DFT results

DFT-PBEsol predicts that monoclinic Ga6P3As2Sb in #8 ((010)-plane biaxial strain: +1%) has a volume of 22.6 Å³ per atom.
DFT-PBE gives a two-dimensional crystal of BiSbSe2Te (strained +3% along both in-plane axes) an ionization potential of 5.84 eV.
Experiment gives MgO (Fm-3m) at ambient pressure a volume of 9.35 Å³/atom (300 K, diffraction). DFT-PBE gives MgO (magnesium monoxide) (pressure: 1.5 GPa) a volume of 9.5 Å³ per atom.
In experiments on unstrained PbZrO3 (Amm2), the volume is 14.36 Å³/atom (diffraction). DFT-PBEsol gives orthorhombic PbZrO3 (lead(II) zirconate) in #38 (uniaxial strain ε = +1.5% along [010]) a volume of 14.5 Å³ per atom.
Experiment gives unstrained Cs2O (anti-CdCl2 type, R-3m) a = 4.256, c = 18.99 Å (single crystal, single-crystal X-ray diffraction). DFT-r2SCAN gives anti-CdCl2-type dicesium oxide ((0001)-plane biaxial strain: +2.4%) (remark: doubtful: two programs disagree under PBEsol) a unit cell dimension c of 19.64 Å and a strain along the (0001) plane normal of -3.171 %.
revPBE predicts that rhombohedral scandium(III) fluoride in #167 has a calculated minimum direct band gap of 5.928 eV.
SevenNet-0 (machine-learned potential) gives tetragonal ordered Sr0.5Ca0.5RuO3 in #121 (remark: without LO-TO splitting) a highest optical phonon frequency at Γ of 552 cm-1.
DFT-PBEsol predicts that Au2Sn in P63/mmc (on the lattice of Au2Ag) has a mean nearest-neighbour (NN) spacing of 2.705 Å and a mean bond length between the Sn site and its 11 nearest neighbours of 2.875 Å.
PBEsol+D3(BJ) gives rhombohedral AuAlAsI in #160 an effective mass of electrons of 0.12 mₑ.
Experiment gives unstrained KNbO3 (Amm2) a volume of 12.94 Å³/atom (diffraction). DFT-PBEsol predicts that orthorhombic KNbO3 (potassium metaniobate) in #38 ((100)-plane biaxial strain: +1%) has a volume of 13.0 Å³ per atom.
Experimentally, unstrained Al2Cu (I4/mcm) has a volume of 14.96 Å³/atom (diffraction). EAM (force field) gives fluorite-type Al2Cu ((001)-plane biaxial strain: -2%) a volume of 14.8 Å³ per atom.
SevenNet-l3i5 (machine-learned potential) gives TiO in Pm-3m a relative total energy (C2/m phase taken as zero) of 52.50 meV per atom.
MACE-MPA-0 (machine-learned potential) predicts that Ga3AlN3Sb in P3m1 has an enthalpy of formation of -0.50 eV atom⁻¹.
SevenNet-0 (machine-learned potential) gives trigonal TiMo3CN3 in #156 ((11-20)-plane biaxial strain: -1.5%) a volume of 10.1 Å³ per atom.
Experiment gives CoPt (P4/mmm) a formation enthalpy of -25 kJ/mol (thermochemical compilation). DFT-PBEsol gives hexagonal CoPt in #194 (moments aligned ferromagnetically) an enthalpy of formation of -0.02 eV atom⁻¹.
PBE+rVV10L gives rhombohedral CdPbSSe in #160 (remark: doubtful) an effective mass of electrons of 0.25 mₑ.